Calculated properties

anatase TiO2 (I41/amd) by HSEsol -> calculated direct gap E_g,dir 3.869 eV [experiment: smallest direct gap 3.98 eV (anatase, experiment quoted from earlier work)]
Li2PdH4 (I4/mmm) by HSE06@PBE -> calculated direct gap E_g,dir 3.314 eV
MoSTe (R3m) by rev-vdW-DF2 -> calculated direct gap E_g,dir 1.439 eV
cubic GeTe (Fm-3m) by PBE0 -> calculated direct gap E_g,dir 1.089 eV
CaSrTi2O6 (Pmm2) by HSE03 -> calculated direct gap E_g,dir 3.691 eV
barium titanate (Pm-3m), at the lattice parameters of BaZrO3 by GLLB-SC -> calculated direct gap E_g,dir 3.269 eV [experiment: unstrained BaTiO3 (Pm-3m): band gap 3.41 eV (thermal gap from high-temperature equilibrium conductivity (above 600 C), conductivity minimum vs PO2)]
GeSi2O6 (C222), -1% uniaxial strain along [001] by DFT (PBE) -> calculated direct gap E_g,dir 4.394 eV
SrSn6N8 (Imm2) by HSE06@PBE -> calculated direct gap E_g,dir 2.760 eV